Computed values

GaHg (P213, No. 198), uniaxially strained by -1% along [001] by PET-OMAD-S (machine-learned potential) → average volume per atom 21.6 Å3/atom
ordered W0.5Mo0.5Se2 (P-6m2, No. 187), +1.5% (0001) biaxial strain by B3PW91 → calculated lowest direct band-gap energy E_dir 2.144 eV; vs experimental value: unstrained W0.5Mo0.5Se2 (alloy, P63/mmc): smallest direct gap 1.56 eV (optical absorption at room temperature)
TiO2 (P3121, No. 152), uniaxially strained by +0.5% along [11-20] by PBE0 → calculated band gap E_g 5.83 eV; vs experimental value: unstrained TiO2 (anatase, I41/amd): band gap 3.2 eV (bulk)
α-SnS (Pnma), -2.4% biaxial strain in the (100) plane by DFT (LDA) (remark: without LO-TO splitting) → ω_max(Γ) 264 cm-1
TiNbC2 (P4/mmm, No. 123) by DFT (r2SCAN) → electronic density of states near the Fermi level (within about 0.2 eV) 0.310 states/eV per atom, avg. Fermi velocity v_F 6.557 10⁵ m/s
zinc blende GaN, +1.6% (001) biaxial strain by MACE-MPA-0 (machine-learned potential) → energy difference ΔE with respect to the unstrained lattice 3.953 meV atom⁻¹, mean biaxial stress (tension positive) 3.382 GPa
Cd3Zn2S4Se (R3m, No. 160) by Stillinger-Weber (force field) → G_VRH 37.55 GPa, polycrystalline Young's modulus (Hill) 95.92 GPa, C11 126.6 GPa, C12 46.18 GPa, C13 42.76 GPa, C33 129.1 GPa
In4Se3 (Pnnm, No. 58), +1.2% (001) biaxial strain by DFT-PBEsol → average volume per atom 27.4 Å3/atom